Computed values

PET-MAD-S 1.6 (machine-learned potential) gives Nb2ZrSi2Ge in Cmmm, No. 65 (under 15 GPa) a cell volume per atom of 15.4 Å^3/atom. PBE predicts that ZnSiN2 in P21/c, No. 14 ((001)-plane biaxial strain: -1%) has a cell volume per atom of 11.0 Å^3/atom. SevenNet-0 (machine-learned potential) predicts that AlGaZn3O6 in R3m, No. 160 has a cell volume per atom of 11.2 Å^3/atom. PBE+D3 predicts that ordered InP0.25As0.75 in R3m, No. 160 has a cell volume per atom of 28.4 Å^3/atom. Measurements on ZrGeO4 (I41/a) at ambient pressure find a volume of 10.41 Å³/atom (diffraction). PBEsol gives ZrGeO4 in I-4m2 (at 4 GPa) a cell volume per atom of 12.2 Å^3/atom. GFN1-xTB (tight binding) predicts that NiCoSi4 in R-3m, No. 166 (-0.75% strain applied along the [11-20] axis) has a cell volume per atom of 14.2 Å^3/atom. PBEsol gives GaAl5P6 in P31m, No. 157 ((0001)-plane biaxial strain: -0.8%) a cell volume per atom of 20.3 Å^3/atom. PBE predicts that V5P4Br4 in Cm, No. 8 ((001)-plane biaxial strain: -1%) has a cell volume per atom of 18.6 Å^3/atom.